Calculated properties

Al2GaAs3 (No. 156) by SevenNet-0 (machine-learned potential) → θD^el 322.0 K
4H-SiC, -0.8% strain applied along the [0001] axis by PBEsol → average volume per atom 10.3 Å³/atom [expt.: unstrained SiC (R3m): volume 10.33 Å³/atom (diffraction)]
ordered CGe0.5Si0.5 (No. 12), external pressure of 3 GPa by GFN1-xTB (tight binding) → average volume per atom 11.5 Å³/atom
Zn5Er (No. 191), -1% strain applied along the [0001] axis by PBE (remark: doubtful: the cells may be in different spin or electronic states, so their differences needn't come from the stated change) → mean density of states in a window of roughly ±0.2 eV centred on EF 1.107 states/eV per atom, spin polarisation of the electronic states near the Fermi level -69.40 %, highest spin moment of any atom 2.481 μ_B, strain-induced change in total energy -7.643 meV per atom, longitudinal stress in uniaxial tension (+) or compression (−) -1.108 GPa
B2 AlNi, -2.4% strain applied along the [001] axis by PBEsol → calculated energy gap 0.00 eV [expt.: unstrained AlNi (CsCl structure, Pm-3m): band gap 0 eV (metallic, no gap)]
ordered W0.5Mo0.5 (No. 65), lattice fixed to that of TaMo by PBEsol → average nearest-neighbour interatomic distance 2.737 Å, average W-site bond length (8 nearest neighbors) 2.771 Å
CuBr2 (No. 164) by vdW-DF → mean density of states in a window of roughly ±0.2 eV centred on EF 1.221 states/eV per atom, ⟨vF⟩ 1.544 10⁵ m/s, spin polarisation of the electronic states near the Fermi level -81.28 %, highest spin moment of any atom 0.396 μ_B [expt.: CuBr2 (C2/m): ordered moment 0.39 μB (for Cu, 1.8 K, neutron powder diffraction)]
AlB2N3 (No. 167) by rev-vdW-DF2 → lowest Γ-point phonon frequency excluding acoustic modes (imaginary reported as negative) 12.25 1/cm
WSnO5 (No. 25) by MACE-MPA-0 (machine-learned potential) → lowest Γ-point phonon frequency excluding acoustic modes (imaginary reported as negative) -96.14 1/cm
BaCdPF (P4/nmm), +1.5% biaxial strain in the (001) plane by HSE06@PBE → calculated lowest direct bandgap 1.743 eV
GaBiH6 (No. 225), lattice fixed to that of BiAlH6 by PBEsol → mean density of states in a window of roughly ±0.2 eV centred on EF 0.112 states/eV per atom
Al2Ga3InN6 (No. 156) by PBE → hole conductivity effective mass (directional harmonic mean) 0.706 m_0
Al2PAs (R3m), +3% uniaxial strain along [0001], other dimensions held by HSE06@PBE → calculated energy gap 1.98 eV
YScN2 (P4/mmm) by PET-OMat-S (machine-learned potential) → second-order elastic constant C44 135.5 GPa
Nb2MgO6 (No. 18) by SevenNet-0+D3(BJ) (machine-learned potential) → average volume per atom 11.6 Å³/atom [expt.: Nb2MgO6 (Pbcn): volume 11.31 Å³/atom (diffraction)]
PbTlI2Br (No. 11) by PBEsol → average volume per atom 43.5 Å³/atom